* Li2BiSbF12 in P-1: PET-MAD-S 1.6 (machine-learned potential) G_VRH 19.74 GPa, Young's modulus (Voigt–Reuss–Hill average) 44.39 GPa, ν_VRH 0.124, longitudinal wave velocity of the polycrystalline aggregate 3.165 km s⁻¹, polycrystalline shear wave velocity 2.073 km s⁻¹, θ_D from elastic constants 288.1 K
* SiGe in P63/mmc, no. 194: SevenNet-0 (machine-learned potential) (remark: doubtful: it relaxed to a cell whose proportions differ from the given one's by over 8%) mean atomic volume 17.9 Å3/atom
* Au4GaPb in R3, no. 146, 3 GPa: DFT (PBEsol) electronic DOS in a window of about ±0.2 eV centered on the Fermi energy 0.346 states/eV per atom
* Sn3S4Se2, nanosheet, keeping the W3S4Se2 lattice: DFT (PBEsol) (remark: doubtful) vacuum work function 5.12 eV
* SnGeSi2O8 in Cmmm, no. 65, 5 GPa: DFT (PBEsol) longest center-to-vertex distance in the O coordination polyhedron 2.195 Å, volume change -1.914 %
* BaAl2ZrO6 in R32, no. 155: r²SCANh computed VBM–CBM gap 4.34 eV
* Sr2ZrTiO6 in Pmm2, no. 25: DFT (PBE) average electron effective mass 0.80 m_e
* SnMoSe4 in P2/m, on the lattice of SnMoS4: rev-vdW-DF2 mean nearest-neighbor separation 2.542 Å, mean bond length between the Se site and its 3 nearest neighbours 2.613 Å
* WTiO4 in Cmmm, no. 65: DFT (PBEsol) mean atomic volume 10.8 Å3/atom
* HfZrGe2O8 in I-4, no. 82: mBJ computed VBM–CBM gap 5.51 eV
* ZrP2S6 in Fdd2, no. 43, -1.2% biaxial strain parallel to (100): DFT (PBEsol) (remark: doubtful) average electron effective mass 1.94 m_e
* rock-salt CuBr: DFT (r2SCAN) reciprocal of the direction-averaged inverse hole effective mass 0.691 m_e; vs experiment: CuBr (F-43m): hole mass = 1.4 m_e (weighted average)
* NaLiTa2S6 in Cmmm: MACE-MPA-0 (machine-learned potential) mean atomic volume 20.8 Å3/atom
* LaYAlGaO6 in R3, no. 146: SevenNet-0+D3(BJ) (machine-learned potential) lowest Γ-point phonon frequency excluding acoustic modes (imaginary reported as negative) 54.76 cm^-1
* Ti2S2SeTe in P3m1, no. 156, keeping the Mo2S2SeTe lattice: rev-vdW-DF2 mean nearest-neighbor separation 2.483 Å, mean bond length between the Ti site and its 6 nearest neighbours 2.535 Å
* MgZnSe2 in P3m1, no. 156: DFT (PBE) average electron effective mass 0.14 m_e
* gray tin (Sn): DFT (LDA) ν_VRH 0.276, empirical-model Hv 3.647 GPa, longitudinal wave velocity of the polycrystalline aggregate 3.687 km s⁻¹, polycrystalline shear wave velocity 2.052 km s⁻¹, θ_D from elastic constants 209.3 K; vs experiment: Debye temperature = 210 K (gray); Sn (I41/amd): Vickers hardness = 5 kgf/mm², or 0.049 GPa (typical value), longitudinal speed of sound = 3.32 km/s (293 K, isotropic solid), transverse speed of sound = 1.67 km/s (293 K, isotropic solid); Sn (beta (white tin), I41/amd): Poisson's ratio = 0.33
* Mn2P2O7 in P21/c, no. 14, +1.6% biaxial strain parallel to (001): RPBE (remark: not the ground state) magnetization M 0.91 μB/atom
* L10 FePt, +1% biaxial strain parallel to (001): SevenNet-0 (machine-learned potential) mean atomic volume 14.2 Å3/atom; vs experiment: unstrained FePt (P4/mmm): volume = 13.70 Å³/atom (diffraction)
* HfZrSe4, nanosheet, uniaxially strained in-plane by -1.2%, normal to a shortest lattice vector: MACE-MPA-0+D3(BJ) (machine-learned potential) E_strain 1.242 meV per atom, in-plane uniaxial stress (+ tensile, − compressive) -0.813 N/m
* AlInN2 in R-3m, no. 166: DFT (LDA) computed smallest direct gap 2.181 eV; vs experiment: Al0.5In0.5N (alloy, wurtzite, P63mc): optical gap = 2.56 eV (film, sputtered on sapphire, degenerate n-type 10^20-10^21 cm-3, Burstein-Moss shifted)
* CaCdSn2 in P4/mmm, +2.4% biaxial strain in the (001) plane: PET-OMat-S (machine-learned potential) (remark: without LO-TO splitting) ω_max(Γ) 182 cm^-1
* α-cristobalite SiO2 in P41212: non-SCC DFTB (tight binding) mean atomic volume 13.5 Å3/atom; vs experiment: volume = 14.35 Å³/atom (diffraction)
* SnMoS3Se in P3m1, at 6 GPa: DFT (LDA) mean atomic volume 17.8 Å3/atom